Computed values

We ran DFT (PBE) on ZrSiC2 [P63mc] and found that its atomic volume is 13.4 Å³ per atom. When rhombohedral Y$_{3}$AsSe$_{3}$ [R3m] is calculated with DFT (PBEsol), the atomic volume is 23.1 Å³ per atom. When orthorhombic Ti$_{2}$NbSi$_{6}$ [C222] (+0.75% uniaxial strain along [010]) is calculated with DFT (PBE), the atomic volume is 14.4 Å³ per atom. When AgCuAs2S2 [Pmn21] is calculated with DFT (PBE), the atomic volume is 21.9 Å³ per atom. When α-divanadium pentoxide [Pmmn] (at 1 GPa) is calculated with PET-OMat-S+D3(BJ) (machine-learned potential), the atomic volume is 12.7 Å³ per atom. When V2O5 (Pmmn) at ambient pressure is measured, the volume is 12.91 Å³/atom (diffraction). When CoNi2TeO6 [R3] is calculated with MACE-MPA-0 (machine-learned potential), the atomic volume is 11.0 Å³ per atom. We ran DFT (PBEsol) on Ti2SiGe3 [C222] (+1% biaxial strain in the (001) plane) and found that its atomic volume is 15.3 Å³ per atom. When hexagonal AlTa [P$\bar{6}$m2] is calculated with LAK, the atomic volume is 17.5 Å³ per atom. When orthorhombic ordered SnS$_{0.5}$Se$_{0.5}$ [Pmm2] (-2% biaxial strain in the (001) plane) is calculated with CHGNet 0.3.0 (machine-learned potential), the atomic volume is 26.4 Å³ per atom. We ran DFT (PBEsol) on orthorhombic TiHfN [Cmmm] (-3% biaxial strain in the (100) plane) and found that its atomic volume is 13.0 Å³ per atom. When Pb2GeSn [P3m1] (at 4 GPa) is calculated with revTPSS, the atomic volume is 32.1 Å³ per atom. We ran DFT (PBE) on trigonal CuNa$_{2}$ClBr$_{2}$ [P3m1] and found that its atomic volume is 23.4 Å³ per atom. When TaTi2CoSi4 [Pmmm] is calculated with MS2, the atomic volume is 13.9 Å³ per atom. When tetragonal PbH$_{2}$GeO$_{4}$ [I$\bar{4}$2d] (at 6 GPa) is calculated with optB88-vdW, the atomic volume is 11.4 Å³ per atom. We ran DFT (PBEsol) on tetragonal Sn$_{4}$PbSe$_{5}$ [I4/mmm] and found that its atomic volume is 26.7 Å³ per atom. When tetragonal VScCa$_{2}$O$_{6}$ [I4/m] (+1% biaxial strain in the (001) plane) is calculated with SevenNet-0 (machine-learned potential), the atomic volume is 12.0 Å³ per atom. We ran DFT (LDA) on tetragonal TaSbO$_{5}$ [I4mm] (at 5 GPa) and found that its atomic volume is 17.6 Å³ per atom. We ran CHGNet 0.3.0+D3(BJ) (machine-learned potential) on orthorhombic barium dihydride (-2.4% uniaxial strain along [100]) and found that its atomic volume is 17.6 Å³ per atom. Experiment gives unstrained BaH2 (Pnma) a volume of 18.54 Å³/atom (diffraction). We ran rigid-ion Morse (force field) on monoclinic ordered Sn$_{0.5}$Si$_{0.5}$O$_{2}$ [P2] and found that its atomic volume is 16.0 Å³ per atom. We ran DFT (PBEsol) on monoclinic Al$_{7}$CuNb$_{2}$Ta [Cm] and found that its atomic volume is 15.6 Å³ per atom. When tetragonal GeZr$_{4}$O$_{10}$ [I4/mmm] is calculated with PET-OMAD-S (machine-learned potential), the atomic volume is 10.5 Å³ per atom. We ran DFT (LDA) on trigonal ordered Sn$_{1.5}$Si$_{0.5}$C [P3m1] and found that its atomic volume is 18.3 Å³ per atom. When HfZrTi2O8 [C222] is calculated with DFT (PBE), the atomic volume is 13.0 Å³ per atom. We ran DFT (PBE) on orthorhombic ordered Sn$_{0.5}$Ge$_{0.5}$Sc$_{2}$Te$_{4}$ [C222] (+3% biaxial strain in the (001) plane) and found that its atomic volume is 31.4 Å³ per atom.